DFT results

formula	space group	system	theory	remark	result	experimental value
trigonal Ca3TeS2	P-3m1	mobile electrons	r2SCAN + SOC	-	600 K Seebeck coefficient when doped to 1e+18 carriers per cubic centimeter -589 μV/K; 600 K Seebeck coefficient when doped to 1e+19 carriers per cubic centimeter -392 μV/K; 600 K Seebeck coefficient when doped to 1e+20 carriers per cubic centimeter -202 μV/K; 600 K Seebeck coefficient when doped to 1e+21 carriers per cubic centimeter -62 μV/K	-
monoclinic Cu3(OH)2F4	P21/c	-	r2SCAN	-	Cu a-axis RMS displacement at 298 K 0.089 Å; √⟨u_b²⟩ of Cu at 298 K 0.097 Å; rms vibrational amplitude of copper in the c direction at 298 K 0.080 Å; O a-axis RMS displacement at 298 K 0.089 Å; √⟨u_b²⟩ of O at 298 K 0.092 Å; rms vibrational amplitude of oxygen in the c direction at 298 K 0.086 Å	-
rhombohedral Bi3SbTe6	R-3m	-	HSE06 + SOC	-	S_undoped(300 K) with DOS scattering -78 μV/K; S_undoped(600 K) with DOS scattering -107 μV/K; S_undoped(900 K) with DOS scattering -107 μV/K	-
orthorhombic Cu(AsF6)F	Imma	-	r2SCAN	-	E_above_hull 0.0 meV per atom; crystal binding energy relative to isolated atoms 3.56 eV per atom; mass density 3.58 g cm⁻³	-
aluminate sodalite Ca4Al6O12Te	-	-	r2SCAN	-	vibrational free energy at 50 K 77 meV per atom; vibrational free energy at 100 K 75 meV per atom; vibrational free energy at 200 K 65 meV per atom; vibrational free energy at 298 K 48 meV per atom; vibrational free energy at 600 K -36 meV per atom; vibrational free energy at 1000 K -201 meV per atom	-
orthorhombic Ag3Sn	Imm2	-	r2SCAN	-	λ 0.40; proportion of the total e-ph coupling strength λ carried by the three lowest-lying branches 42 %; critical temperature for superconductivity 0.15 K; anisotropic superconducting transition temperature 0.16 K; Tc (McMillan) 0.17 K; Allen–Dynes Tc 0.18 K	Ag3Sn (Pmmn): superconducting temperature = 1.36 K
monoclinic Cu2HgSiSe3S	Cm	-	r2SCAN	-	static dielectric constant ε0 16	-
tetragonal MgTa3Ru4	I4/mmm	-	r2SCAN	-	critical temperature Tc (Coulomb pseudopotential μ* = 0.10) 1.3 K; critical temperature Tc (Coulomb pseudopotential μ* = 0.16) 0.24 K	-
tetragonal ordered CaSe0.5S0.5	P4/mmm	-	r2SCAN	-	maximum phonon wavenumber 312 cm^-1; highest Γ-point LO phonon wavenumber 312 cm^-1; phonon band centre 174 cm^-1; Debye temperature from the mean phonon frequency 333 K; maximum phonon gap 0 cm^-1; zero-point energy 32.3 meV per atom	-
monoclinic CrP4 (chromium tetraphosphide)	C2/c	-	r2SCAN	-	dν/dP of the highest-wavenumber mode 5.0 cm-1/GPa; mode Grüneisen parameter γ(ω_max) 0.84; smallest Gruneisen parameter of phonon modes at 50 cm-1 and above 0.33; bulk modulus of elasticity 88 GPa	bulk modulus = 132.3 GPa (powder, X-ray diffraction in a diamond anvil cell)
rhombohedral KDyS2	R-3m	-	r2SCAN+rVV10	-	rms vibrational amplitude of potassium in the c direction at 298 K 0.107 Å; K RMS displacement ⊥ c at 298 K 0.122 Å; rms vibrational amplitude of dysprosium in the c direction at 298 K 0.092 Å; Dy RMS displacement ⊥ c at 298 K 0.080 Å; rms vibrational amplitude of sulfur in the c direction at 298 K 0.091 Å; S RMS displacement ⊥ c at 298 K 0.088 Å	-
tetragonal OsAl2	I4/mmm	p-type conduction	HSE06 + SOC	-	300 K Seebeck coefficient when doped to 1e+18 carriers per cubic centimeter 443 μV/K; 300 K Seebeck coefficient when doped to 1e+19 carriers per cubic centimeter 249 μV/K; 300 K Seebeck coefficient when doped to 1e+20 carriers per cubic centimeter 90 μV/K; 300 K Seebeck coefficient when doped to 1e+21 carriers per cubic centimeter 43 μV/K	-
triclinic Mg2MnTaO6	P1	-	r2SCAN+U	-	mean Mg on-site force constant 168 N/m; mean Mn on-site force constant 301 N/m; mean Ta on-site force constant 511 N/m; mean O on-site force constant 218 N/m	-
TmNbO4	C2/c	-	r2SCAN	-	constant-volume specific heat (Cv, 298 K) 0.347 J g⁻¹ K⁻¹	-
cubic Li2AuIn	F-43m	mobile electrons	r2SCAN + SOC	The undoped crystal's own electrons and holes change the coefficient by 10 μV/K or more up to 10²¹ per cm³ at 300 K, up to 10²¹ at 600 K and up to 10²¹ at 900 K, and the second set's often at heavier doping and lower temperature too. Those values hang on the overlap, and on giving electrons and holes the same relaxation time. r2SCAN can close a real gap. HSE06 gives these bands no gap	600 K Seebeck coefficient when doped to 1e+18 carriers per cubic centimeter -1 μV/K; 600 K Seebeck coefficient when doped to 1e+19 carriers per cubic centimeter -1 μV/K; 600 K Seebeck coefficient when doped to 1e+20 carriers per cubic centimeter -1 μV/K; 600 K Seebeck coefficient when doped to 1e+21 carriers per cubic centimeter 0 μV/K	-
trigonal SrNiTeO6	P312	at 300 K	r2SCAN+U	-	κL along a in a single 100 nm grain 8.6 W/(m K); b-axis κph within one 100 nm crystallite 8.6 W/(m K); lattice contribution to the thermal conductivity along c within one grain of size 100 nm 3.9 W/(m K)	-
orthorhombic MnScInS4	Imma	at 600 K	r2SCAN	-	cubic force at classical thermal amplitudes (% of harmonic) 29; 4ph percentage of the scattering rate of heat-carrying modes 16; coherences' conductivity κC as a percentage of total lattice thermal conductivity 13	-
VMoO5	Cm	-	r2SCAN+U	-	average volume per atom 12 Å^3/atom	VMoO5 (P4/n): volume = 13.30 Å³/atom (diffraction)
orthorhombic HoAsSe	Pnma	at 300 K	r2SCAN	-	50% thermal conductivity accumulation frequency at 100 nm grain size 88 cm^-1; 90% thermal conductivity accumulation frequency at 100 nm grain size 153 cm^-1	-
monoclinic Na3GaB4O9	P21/m	-	r2SCAN	-	ε_inf 2.48; ionic dielectric constant 3.41; real part of the refractive index 1.57; Δn 0.066; reflectivity below the band gap 0.050; electronic polarizability 14.3 Å³ per formula unit	-
rhombohedral KLuO2	R-3m	at 300 K	r2SCAN	-	phononic part of the thermal conductivity for heat flow along the crystallographic a axis 13 W/(m K); LTC along the b-axis 13 W/(m K); lattice thermal conductivity along the c axis 4.2 W/(m K)	-
CaB4O6F2	P-1	-	r2SCAN	-	O a-axis RMS displacement at 298 K 0.079 Å; √⟨u_b²⟩ of O at 298 K 0.073 Å; rms vibrational amplitude of oxygen in the c direction at 298 K 0.164 Å; F a-axis RMS displacement at 298 K 0.171 Å; √⟨u_b²⟩ of F at 298 K 0.157 Å; rms vibrational amplitude of fluorine in the c direction at 298 K 0.112 Å	-
tetragonal Ba3Ga2O6	I4/mmm	-	r2SCAN + SOC	-	intrinsic carrier conc. (T = 900 K) 2.4e+16 cm^-3	-
hexagonal YF3 (yttrium fluoride)	P63/m	-	r2SCAN	-	rms vibrational amplitude of yttrium in the c direction at 298 K 0.062 Å; Y RMS displacement ⊥ c at 298 K 0.076 Å; rms vibrational amplitude of fluorine in the c direction at 298 K 0.086 Å; F RMS displacement ⊥ c at 298 K 0.092 Å	-